Calculated properties

1. Cu2ZnTiS4 (space group #111): DFT (r2SCAN) net magnetic moment μ 0.0 μ_B/atom
2. ScMnSb (space group #129): DFT (r2SCAN) E_f -0.7 eV per atom
3. CuS2Cl6 (space group #2): r²SCAN+rVV10 maximum on-site magnetic moment 0.45 μB, net magnetization 0.00 T, energy of the lowest non-ferromagnetic order relative to the ferromagnetic state -10 meV per magnetic atom
4. La3Cu3As4 (space group #220): r²SCAN+rVV10 E_f -1.0 eV per atom
5. KGd4O2N3 (space group #166): the Hubbard-I limit (on PBEsol, with multiplets scaled to measurement) f-ion valence in the Hubbard-I approximation 3, energy cost of promoting an electron from the occupied bands into the f states within Hubbard-I 7.2 eV
6. cotunnite SrF2: DFT (r2SCAN) average volume per atom 15 Å^3/atom [expt.: SrF2 (Fm-3m): volume 15.54 Å³/atom (diffraction)]
7. BeTiN2 (space group C2/m): r²SCANh net magnetic moment μ 0.0 μ_B/atom
8. AgLaO2 (space group #194): DFT (r2SCAN) E_f -2.4 eV per atom
9. Tm2Pd2Pb (space group #127): DFT (PBE) (remark: 4f moments left out) net magnetic moment μ 0.0 μ_B/atom
10. ScGa (space group #221): DFT (r2SCAN) bulk modulus 83 GPa
11. KNiRuO4 (space group #2): PBE+U ρ 4.29 g/cm^3
12. NdRhPdP2 (space group #129): DFT (r2SCAN) E_f -1.2 eV per atom